- MgGePb2N4 (I-4), Li substituting for Ge, 1 in 4: GGA-PBEsol substitution energy E_sub 1.02 eV
- SrCaSTe (R3m, #160): HSE calculated bandgap energy 2.37 eV
- 1T-titanium(IV) telluride: PBE+D3(BJ) cell volume per atom 25.0 A^3/atom; vs lab value: volume = 26.76 Å³/atom (diffraction)
- WMoN (P2/m, #10), (110)-oriented surface, 7.4-Å-thick slab: MACE-MPA-0 (machine-learned potential) γ_surf 1.84 J/m²
- MgCdSSe (P3m1, #156), (11-20)-oriented surface, 6.3-Å-thick slab: GGA-PBEsol electron affinity 3.74 eV
- Al2SSe (P-6m2): LDA c33 36.98 GPa, c44 8.09 GPa, highest phonon frequency at q = 0 for the cell used in the calculation 487.1 cm-1
- C40 NbSi2 (P6222), (0001) surface, 10.9 Å film: GGA-PBEsol workfunction 4.13 eV; vs lab value: NbSi2 (P6222): work function = 4.19 eV (298 K)
- Cu2Sb-type manganese aluminum germanide (P4/nmm, #129), (001)-oriented surface, 5.8-Å-thick slab: GGA-PBE maximum spin magnetic moment on a single atom 2.156 μB